Computed values

1. wurtzite MgO [P63mc], at p = 3 GPa: WC hole eff. mass (directional harmonic avg.) 0.858 m0
2. VW7N8 [P3m1]: PBEsol average volume per atom 9.8 Å³/atom
3. B3N2P [Cm], +1.2% uniaxial strain parallel to [010]: PBEsol hole eff. mass (directional harmonic avg.) 0.541 m0, E_strain 1.949 meV/atom, uniaxial tensile stress (negative in compression) 6.876 GPa
4. Ge4SSe7 [C2], +1.5% biaxial strain in the (010) plane, other dimensions held: PBE (remark: doubtful) conduction-band effective mass 0.36 m0
5. VFe3N [P4/mmm], -1% biaxial strain in the (110) plane: LDA (remark: doubtful) average volume per atom 9.7 Å³/atom
6. Al7Cu3Co4 [P3m1], +0.8% uniaxial strain parallel to [11-20]: PBE total magnetic moment per atom 0.22 Bohr magnetons per atom
7. CrO3 [Ama2], (001)-plane biaxial strain: -2.4%: vdW-DF2 (remark: doubtful: the k-points may have missed a band edge, or a crossing of bands) conduction-band effective mass 5.55 m0
8. BiSbSeTe2, free-standing 2D crystal: TPSS ionisation energy 5.26 eV
9. KRb2AsF6 [Fm-3m], +0.75% shear, axes [001] and [110]: HSE06@PBE (remark: doubtful: the k-points may have missed a band edge, or a crossing of bands) calculated energy gap 5.96 eV
10. GeZrO4 [R-3m]: PBE (remark: doubtful: it includes the strain energy of another functional's geometry) formation energy from the elements -2.13 eV per atom
11. cubic AlLaO3, (001)-plane biaxial strain: -2.25%: PBEsol average volume per atom 10.4 Å³/atom; vs experiment: unstrained AlLaO3 (Pm-3m): volume 11.11 Å³/atom (diffraction)
12. BaSrTi2O6 [P4/mmm]: HSE06 calculated energy gap 3.24 eV; vs experiment: Ba0.5Sr0.5TiO3 (alloy, Pm-3m): optical gap 3.2 eV (film, spin-coated at 8000 rpm on Si, annealed at 850 C, Tauc plot from reflectance)